Task: estimate the DFT (r2SCAN) result for NaLiBaSnO4 in No. 82.
Answer: hole mass (harmonic mean over directions) 2.047 m_e, highest zone-centre vibration of the computed cell 640.5 cm⁻¹ and energy of mixing from Li2BaSnO4 and Na2BaSnO4 in the I-42m structure -13.02 meV/atom

Q: What does SevenNet-l3i5 (machine-learned potential) give for InSnSb in No. 156 (cell parameters taken from AuSnSb) (remark: without LO-TO splitting)?
A: The highest zone-center phonon frequency is 133 cm⁻¹.

Task: estimate the DFT-PBEsol result for Sr2CrNbO6 in No. 12 ([010] axis strained uniaxially by +1%) (remark: not the ground state).
Answer: volume 12.1 Å³ per atom

Q: What does evGW0@r²SCAN give for PI3 in No. 2?
A: The computed band gap is 3.59 eV.

Task: estimate the DFT-PBEsol result for Au3AsS4 in No. 31.
Answer: formation energy 0.02 eV per atom

Q: What does rVV10 give for PtSnTe3S in No. 156 (remark: without LO-TO splitting)?
A: The highest zone-center phonon frequency is 208 cm⁻¹.

Task: estimate the DFT (r2SCAN) result for alpha-ZnP2 (+3% (001) biaxial strain).
Answer: energy relative to the unstrained cell 15.48 meV/atom and mean in-plane stress, positive in tension 4.059 GPa

Task: estimate the DFT-PBEsol result for Sn2GeSi5 in No. 156 (+0.8% (0001) biaxial strain).
Answer: energy relative to the unstrained cell 1.480 meV/atom and mean in-plane stress, positive in tension 1.277 GPa

Measurements on RuS2 (Pa-3) at ambient pressure find a smallest direct gap of 1.85 eV.
Task: estimate the TASK result for laurite (RuS2) (at a pressure of 6 GPa).
Answer: computed smallest direct gap 1.288 eV

Task: estimate the r²SCAN+D3(BJ) result for POFCl2 in No. 14 (at a pressure of 4 GPa).
Answer: computed band gap 5.99 eV

Task: estimate the hybrid DFT (HSE06) result for Y3TiN4 in Cmmm.
Answer: computed band gap 0.00 eV

Q: What does DFT (LDA) give for GaAl4As5 in No. 119?
A: The volume is 22.3 Å³ per atom.

Task: estimate the MACE-MPA-0 (machine-learned potential) result for CaAuAg in No. 74 (remark: without LO-TO splitting).
Answer: highest zone-center phonon frequency 168 cm⁻¹

Q: What does DFT (r2SCAN) give for LaY3O8 in No. 8?
A: The formation energy is -3.14 eV per atom.

Task: estimate the hybrid DFT (HSE06) result for La3YS6 in No. 156.
Answer: computed smallest direct gap 3.115 eV

Task: estimate the PET-MAD-S 1.6 (machine-learned potential) result for LaLuP2 in No. 123.
Answer: formation energy -1.73 eV per atom

Q: What does vdW-DF3-opt2 give for Ti4Ni4In2BiSb in I-4?
A: The hole mass (harmonic mean over directions) is 0.938 m_e and the energy of mixing from Ti2Ni2InSb and Ti2Ni2InBi in the I-42d structure is 0.849 meV/atom.

Task: estimate the HSEsol result for TiRh2Zn in No. 123.
Answer: lowest optical phonon at the zone centre (negative if imaginary) 146.3 cm⁻¹

Q: What does HSE03 give for Co3Cu in No. 139?
A: The net magnetic moment is 1.49 μB per atom.

Q: What does DFT (r2SCAN) give for In3AlSbAs3 in No. 160?
A: The density is 5.194 g/cm³, the mean distance to the nearest neighbour is 2.599 Å, the lattice constant a is 4.333 Å, the lattice constant c is 42.35 Å and the mean distance from the Al site to its 4 nearest neighbours is 2.608 Å.

Q: What does PET-OMAD-S (machine-learned potential) give for SrAg2GaZn in No. 44 (remark: doubtful: it relaxed to a cell whose proportions differ from the given one's by over 8%)?
A: The formation energy is -0.24 eV per atom.

Task: estimate the SCAN result for MgCu2SiSTe3 in Cm.
Answer: computed smallest direct gap 1.137 eV

Q: What does PET-OMat-S (machine-learned potential) give for LiTiPtAl in No. 216 (remark: without LO-TO splitting)?
A: The highest zone-center phonon frequency is 424 cm⁻¹.

Experiment gives Ca2Sb2O7 (Fd-3m) a volume of 12.27 Å³/atom (diffraction).
Task: estimate the r²SCAN+rVV10 result for Ca2Sb2O7 in No. 2.
Answer: volume 14.7 Å³ per atom